DFT results

When orthorhombic potassium trisulfide (No. 36) is calculated with PBE, the ΔEf is -0.81 eV/atom. Measurements on it find a formation enthalpy of -467.3 kJ/mol (powder, 298.15 K, National Bureau of Standards selected value from evaluated thermochemical measurements).
When monoclinic HfSnGeSi₃N₈ (No. 6) is calculated with PET-MAD-S 1.6+D3(BJ) (machine-learned potential), the ΔEf is -0.83 eV/atom.
When a nanosheet of monoclinic BiNbS₂Se₂ (No. 6) (1 layer thick) is calculated with LDA (remark: doubtful: it includes the strain energy of another functional's geometry), the ΔEf is -0.55 eV/atom.
When alpha-quartz germania (No. 152) is calculated with MS2 (remark: doubtful: it includes the strain energy of another functional's geometry), the ΔEf is -1.61 eV/atom. In experiments on GeO2 (P3121), the formation enthalpy is -550 kJ/mol, or -1.9 eV/atom (298 K, thermochemical tables).
When Ga2AlAs3 (Cmc21) is calculated with LDA (remark: doubtful: it includes the strain energy of another functional's geometry), the ΔEf is -0.35 eV/atom.
When a nanosheet of monoclinic Ge₂BiSb₃Te₈ (No. 6) (1 layer thick) is calculated with LDA (remark: doubtful: it includes the strain energy of another functional's geometry), the ΔEf is -0.05 eV/atom.
We ran PBEsol on VNbO4 (I41md) and found that its ΔEf is -2.57 eV/atom.
When trigonal TaSi₃C₄ (No. 156) is calculated with PBEsol, the ΔEf is -0.04 eV/atom.
We ran PBE+D3(BJ) on monoclinic CuClBr (No. 8) and found that its ΔEf is -0.50 eV/atom.
We ran PET-OMAD-S+D3(BJ) (machine-learned potential) on monoclinic Bi₂SbAsSeTe₅ (No. 6) and found that its ΔEf is -0.16 eV/atom.
When L10 NiZn (No. 123) is calculated with PBE, the ΔEf is -0.24 eV/atom.
When TiSn3O8 (P3m1) is calculated with r2SCAN, the ΔEf is -1.80 eV/atom.
When a nanosheet of trigonal TaNI (No. 156) (1 layer thick) is calculated with PET-OMat-S (machine-learned potential) (remark: doubtful: it includes the strain energy of another functional's geometry), the ΔEf is -0.32 eV/atom.
We ran PBE on monoclinic Ga₃AlO₆ (gallium aluminum oxide) (No. 8) (remark: doubtful: it includes the strain energy of another functional's geometry) and found that its ΔEf is -2.09 eV/atom.
When β′-molybdenum(VI) oxide (No. 14) is calculated with LDA (remark: doubtful: it includes the strain energy of another functional's geometry), the ΔEf is -2.10 eV/atom. In the lab, MoO3 (Pnma) shows a formation enthalpy of -744.6 kJ/mol (298 K).
When gallium phosphide is calculated with LDA, the ΔEf is -0.43 eV/atom. Measurements on it find a formation enthalpy of -100 kJ/mol (298 K, thermochemical tables).
We ran PET-OMAD-S (machine-learned potential) on orthorhombic WMoN₂ (tungsten molybdenum nitride) (No. 44) and found that its ΔEf is -0.42 eV/atom.
When monoclinic TiSiCO₆ (No. 3) is calculated with SevenNet-l3i5 (machine-learned potential), the ΔEf is -2.20 eV/atom.
When SrCuNiAs2 (I-4m2) is calculated with PET-OMat-S (machine-learned potential), the ΔEf is -0.58 eV/atom.
When Ir2PdNiSiGe3 (Pm) is calculated with PBEsol, the ΔEf is -0.48 eV/atom.
When orthorhombic WRuO₄ (tungsten ruthenium oxide) (No. 65) is calculated with LDA (remark: doubtful: it includes the strain energy of another functional's geometry), the ΔEf is -1.90 eV/atom.
We ran SevenNet-0+D3(BJ) (machine-learned potential) on gamma-indium monoselenide (No. 160) and found that its ΔEf is -0.50 eV/atom. Experiment gives InSe (R3m) a formation enthalpy of -118 kJ/mol, or -0.611 eV per atom (at 298 K).
We ran LDA on monoclinic In₃GaSe₄ (indium gallium selenide) (No. 6) (remark: doubtful: it includes the strain energy of another functional's geometry) and found that its ΔEf is -0.48 eV/atom.
When monoclinic Mg₃SnPb₂S₃Se₃ (No. 8) is calculated with PBE, the ΔEf is -0.86 eV/atom.
When GeBiSbTe4 (R3m) is calculated with rev-vdW-DF2, the ΔEf is -0.14 eV/atom.
When In4AsSbP2 (Amm2) is calculated with PBE, the ΔEf is -0.17 eV/atom.
When EuO (Fm-3m) is calculated with PBEsol, the ΔEf is -2.94 eV/atom. Measurements on it find a formation enthalpy of -590 kJ/mol.
When trigonal GeSi₃C₃Sn (No. 156) is calculated with RPBE+D3, the ΔEf is 0.41 eV/atom.
When pyrite-type PdS2 (Pa-3) is calculated with PBE, the ΔEf is -0.20 eV/atom. Measurements on PdS2 (Pbca) find a formation enthalpy of -78 kJ/mol, or -0.27 eV per atom (give or take 0.044, at 298 K).
We ran PBE on Ba6N2BiSb (P-6m2) and found that its ΔEf is -0.85 eV/atom.
When a nanosheet of monoclinic YCI (No. 12) (1 layer thick) is calculated with LDA, the ΔEf is -1.12 eV/atom.
We ran PET-MAD-S 1.6 (machine-learned potential) on orthorhombic W₂MoGe₆ (tungsten molybdenum germanide) (No. 21) and found that its ΔEf is 0.08 eV/atom.